{"formula": "half-Heusler ErPdSb", "xc": "vdW-DF-cx", "a-axis length [Å]": 6.477, "observed": "a = 6.472 Å (single crystal, single-crystal X-ray diffraction)"}
{"formula": "fcc Sr", "xc": "DFT-LDA", "C33 [GPa]": 17.5, "C44 [GPa]": 17.0, "C66 [GPa]": 17.0, "observed": "C44 = 9.9 GPa (from measured phonon spectra)"}
{"formula": "geikielite (MgTiO3)", "sg": "R-3", "xc": "r2SCAN+rVV10", "bulk elastic modulus [GPa]": 183, "observed": "bulk modulus = 161 GPa (single crystal, high-pressure single-crystal X-ray diffraction)"}
{"formula": "rutile MnF2", "sg": "P42/mnm", "xc": "PBEsol+U, on the crystal relaxed again in that", "highest vibrational frequency at Γ including longitudinal-transverse optical splitting [cm-1]": 479}
{"formula": "α-MoSi2", "xc": "HSEsol", "formation energy from the elements [eV atom⁻¹]": -0.61, "observed": "formation enthalpy = -131.9 kJ/mol (298 K)"}
{"formula": "Mn2ZnAs2", "sg": "P-3m1", "xc": "rVV10", "remark": "in its own antiferromagnetic order", "net magnetization [μB per atom]": 0.00}
{"formula": "chalcopyrite MnGeAs2", "xc": "vdW-DF-cx", "average volume per atom [Å^3/atom]": 22.7}
{"formula": "WAl4", "sg": "Cm", "xc": "PET-MAD (a learned potential that was trained on r2SCAN), at its own relaxed structure and not DFT's", "formation energy from the elements [eV atom⁻¹]": -0.16}
{"formula": "Y5Pb3", "sg": "P63/mcm", "xc": "B3LYP", "formation energy from the elements [eV atom⁻¹]": -0.73, "observed": "formation enthalpy = -535.2 kJ/mol (direct isoperibol calorimetry)"}
{"formula": "L12 FePt3", "sg": "Pm-3m", "xc": "LAK", "net magnetization [μB per atom]": 1.27, "observed": "FePt3 (disordered, Fm-3m): saturation moment per atom = 1 μB (disordered by plastic deformation, 24.9 at.% Fe)"}
{"formula": "NiTa2O6", "sg": "P42/mnm", "xc": "PBE+U", "ion-clamped dielectric constant": 5.53}
{"formula": "Ba2ZrS4", "sg": "I4/mmm", "xc": "r2SCAN-L", "average volume per atom [Å^3/atom]": 27.8}
{"formula": "Na7Co2O6", "sg": "C2/c", "xc": "PBE0", "average volume per atom [Å^3/atom]": 14.3, "observed": "volume = 14.47 Å³/atom (diffraction)"}
{"formula": "spinel MnFe2O4", "sg": "Fd-3m", "case": "on the r2SCAN+U structure", "xc": "PBE0", "computed smallest direct gap [eV]": 2.36}
{"formula": "trirutile MgTa2O6", "case": "r2SCAN+rVV10 optimized structure", "xc": "DFT (r2SCAN)", "remark": "of the electrons alone, at long wavelengths", "optical index n": 2.16, "birefringence δ": 0.0984, "observed": "refractive index = 2.18 (along c, direct focusing in a polarizing microscope)"}
{"formula": "beta-SrCN2", "xc": "RPBE", "a-axis length [Å]": 4.072, "c-axis lattice parameter [Å]": 15.250, "observed": "a = 3.973, c = 15.028 Å (293 K, diffraction)"}
{"formula": "LiFePO4", "sg": "Pnma", "case": "on the r2SCAN+U structure", "xc": "r2SCAN+U with independent particles and r2SCAN+U's gap, where absorption reaches 1 per μm", "computed Eg,opt [eV]": 3.59}
{"formula": "rock-salt YbP", "xc": "PBE0", "a-axis length [Å]": 5.628, "observed": "a = 5.555 Å (NaCl type)"}
{"formula": "KClO4", "sg": "Pnma", "xc": "revPBE", "formation energy from the elements [eV atom⁻¹]": -0.50, "observed": "formation enthalpy = -432.8 kJ/mol (298.15 K, evaluated thermochemical table)"}
{"formula": "orthorhombic TbMnO3", "xc": "DFT (r2SCAN)", "remark": "the highest polar mode's", "long-wavelength transverse optical (TO) phonon frequency [cm-1]": 584}
{"formula": "Cs3Nb2AsSe11", "sg": "Cc", "xc": "SCAN", "average volume per atom [Å^3/atom]": 32.5, "observed": "volume = 31.08 Å³/atom (diffraction)"}
{"formula": "cubic BAs", "xc": "HSE06+D3", "computed Eg [eV]": 1.79, "observed": "band gap = 1.83 eV (zincblende, single crystal, UV-Vis transmission)"}
{"formula": "Heusler LiPd2Ge", "sg": "Fm-3m", "xc": "r2SCAN+D3", "formation energy from the elements [eV atom⁻¹]": -0.62}
{"formula": "A15 Nb3Ge", "sg": "Pm-3n", "xc": "BLYP", "longitudinal sound speed [km s⁻¹]": 5.11, "speed of sound (shear) [km s⁻¹]": 2.26, "T_Debye [K]": 290, "observed": "longitudinal speed of sound = 5.78 km/s (300 K), transverse speed of sound = 2.9 km/s (300 K), Debye temperature = 302 K (calorimetric, low-temperature specific heat)"}
{"formula": "rhombohedral Sb", "sg": "R-3m", "xc": "DFT (PBEsol)", "a-axis length [Å]": 4.321, "c-axis lattice parameter [Å]": 11.055, "observed": "a = 4.308 Å (A7, 298 K, hexagonal axes)"}
{"formula": "1T-ZrSe2", "sg": "P-3m1", "xc": "PBE0", "computed smallest direct gap [eV]": 2.51, "observed": "smallest direct gap = 1.61 eV"}
{"formula": "Ir", "xc": "HSEsol", "isotropic shear modulus [GPa]": 277, "isotropic Young's modulus [GPa]": 683, "isotropic Poisson's ratio": 0.232, "C11 [GPa]": 717, "C12 [GPa]": 278, "C13 [GPa]": 278, "observed": "shear modulus = 220 GPa (fcc), Young's modulus = 538 GPa (293 K), Poisson's ratio = 0.262 (fcc, 298 K, annealed), C11 = 580 GPa (single crystal, 300 K), C12 = 242 GPa (fcc, 298 K)"}
{"formula": "Cr2O3", "sg": "R-3c", "xc": "r2SCAN+D3", "C33 [GPa]": 362, "C44 [GPa]": 159, "C66 [GPa]": 107, "observed": "C33 = 362 GPa (single crystal), C44 = 159 GPa (single crystal)"}
{"formula": "Ca2CuO3", "sg": "Immm", "xc": "rVV10", "C33 [GPa]": 255, "C44 [GPa]": 100, "C66 [GPa]": 36.0}
{"formula": "skutterudite LaRu4P12", "xc": "RPBE", "average volume per atom [Å^3/atom]": 15.9}
{"formula": "V5Ge3", "sg": "I4/mcm", "xc": "BEEF-vdW", "net magnetization [μB per atom]": 0.00}
{"formula": "Bi7O5F11", "sg": "C2", "xc": "SCAN", "a-axis length [Å]": 13.474, "b lattice parameter [Å]": 5.531, "c-axis lattice parameter [Å]": 9.168, "crystallographic angle β [degrees]": 95.82, "observed": "a = 13.524, b = 5.529, c = 9.189 Å (293 K, powder X-ray diffraction, on the paper's own axes)"}